LaYFe2Ge2Si4 (space group Amm2), at the lattice parameters of LaYRu2Ge2Si4 / HSE / calculated E_gap 0.00 eV
YNbS4 (space group I4_1/a) / GGA-PBEsol / calculated E_gap 0.78 eV
ZrHfS3Te (space group P3m1), biaxially strained by +0.5% in the (0001) plane / HSE / calculated E_gap 0.00 eV
LaAg3Al2 (space group Cmmm) / HISS+SOC / calculated E_gap 0.00 eV
GaCl2I (space group C2/m), 4.5 GPa / HSE06+D3 / calculated E_gap 4.11 eV
Rh3AsP (space group I2_12_12_1), biaxially strained by +0.8% in the (100) plane / GGA-PBEsol / calculated E_gap 0.00 eV
InAl2N3 (space group I-4m2), at 5 GPa / HSE / calculated E_gap 3.10 eV
CuPt-ordered Ga0.5Al0.5As, biaxially strained by +0.75% in the (0001) plane / evGW0@r2SCAN / calculated E_gap 1.82 eV
Al6WO12 (space group R-3), 6 GPa / HSE / calculated E_gap 4.25 eV
Cu4TiS4 (space group I-42m) / LDA / calculated E_gap 1.39 eV
SrMg2In (space group F-43m) / r²SCAN / calculated E_gap 0.00 eV
RbTlPdF3Br (space group Pm) / r2SCAN0 / calculated E_gap 4.02 eV
Li3BrICl (space group Cc) / HSE / calculated E_gap 5.48 eV
Ba2CN2Br2 (space group C2/m), biaxially strained by -1% in the (001) plane / r2SCAN+D4 / calculated E_gap 4.39 eV
Pb2O3 (space group P21/c) / DD-RSH-CAM / calculated E_gap 2.38 eV
CdZnSSe (space group P-6m2) / HSE / calculated E_gap 1.16 eV [observed: Cd0.5Zn0.5S0.5Se0.5 (wurtzite, P63mc): band gap 2.45 eV (film, 300 K, optical transmission)]
CuGaSnTe4 (space group I-4), at the lattice parameters of CuAlSnTe4 / HSE / calculated E_gap 0.96 eV
Ti2CN (space group Pmma) / HSE / calculated E_gap 0.00 eV
Y4Se3SCl4 (space group Fmm2), strained +0.75% in shear between [100] and [001] / rVV10 / calculated E_gap 2.28 eV
Rb2PdAsP (space group P21/m), -2.4% biaxial strain in the (001) plane / DD-RSH-CAM / calculated E_gap 1.87 eV
Rb4Li2BiSb (space group Amm2), +1.5% uniaxial strain along [001] / rev-vdW-DF2 / calculated E_gap 0.43 eV
Ga2S5 (space group C2/m) / DD-r2SCANH / calculated E_gap 2.35 eV
Al2GaB2P5 (space group Cm), +3% [010] uniaxial strain / DSH / calculated E_gap 1.47 eV
Ba2Cd2Au4ZnHg (space group C222) / HSE / calculated E_gap 0.00 eV
AuReO4 (space group I-4) / AM05 / calculated E_gap 1.35 eV
B27 titanium monosilicide, +1% biaxial strain parallel to (001), zero out-of-plane strain / BEEF-vdW / calculated E_gap 0.00 eV [observed: unstrained TiSi (Pnma): band gap 0 eV (metallic, no gap)]
Mg2Al2S2Se3 (space group P-3m1) / r2SCAN+D3(BJ) / calculated E_gap 2.06 eV
Zr2Cu3Si (space group R-3m) / PBEsol+SOC / calculated E_gap 0.00 eV
NbW3 (space group Immm), 2 GPa / r²SCAN / calculated E_gap 0.00 eV
BaMg2As2 (space group Fddd) / HSE / calculated E_gap 1.45 eV
wolframite-type scandium tantalate, biaxially strained by +1.5% in the (010) plane / HSE12s / calculated E_gap 6.03 eV
Co2Zn2Ge (space group P-3m1), -2.4% uniaxial strain along [11-20] / HISS / calculated E_gap 0.00 eV